{"formula": "In6P3As2Sb", "sg": "Pmm2", "xc": "HSE06", "calculated minimum direct band gap [eV]": 0.562}
{"formula": "BaNi2P4", "sg": "Immm", "xc": "vdW-DF-cx", "electronic DOS in a window of about ±0.2 eV centered on the Fermi energy [states/eV per atom]": 0.313}
{"formula": "Cd3Zn3S2Se4", "sg": "P3m1", "xc": "r²SCAN+D3(BJ)-ATM", "E_f [eV atom⁻¹]": -0.8}
{"formula": "Rb2LiBi", "sg": "Cmcm", "xc": "r2SCAN", "remark": "doubtful", "harmonic average of the effective mass of holes over crystal directions [m_0]": 2.503}
{"formula": "P4Te3", "sg": "R-3m", "xc": "LDA", "E_f [eV atom⁻¹]": 0.2}
{"formula": "Mg2CoZn2In", "sg": "C2/m", "xc": "PET-OMat-S (machine-learned potential)", "remark": "without LO-TO splitting", "ω_max(Γ) [1/cm]": 278}
{"formula": "face-centered cubic Pd", "case": "[111] axis strained uniaxially by -0.8%", "xc": "BLYP", "electronic DOS in a window of about ±0.2 eV centered on the Fermi energy [states/eV per atom]": 2.483, "average Fermi velocity [10⁵ m/s]": 2.548, "intraband plasma frequency ωp (isotropic average) [eV]": 6.532, "ab-plane unscreened plasma frequency [eV]": 6.438, "Drude ħω_p (c-axis component) [eV]": 6.717, "orientation-averaged ρλ product [10⁻¹⁶ Ω m²]": 4.858, "measured": "unstrained Pd (Fm-3m): plasma energy 5.67 eV (from infrared Drude fit, optical), plasma energy 6.5 eV (crystalline, Drude range up to 0.16 eV, damping 0.16 eV, optical), plasma energy 5.5 eV"}
{"formula": "B1 YN", "case": "+3.6% [001]/[110] shear strain", "xc": "r²SCAN+rVV10", "calculated minimum direct band gap [eV]": 0.858, "measured": "unstrained YN (Fm-3m): smallest direct gap 1.45 eV (powder, optical absorption edge)"}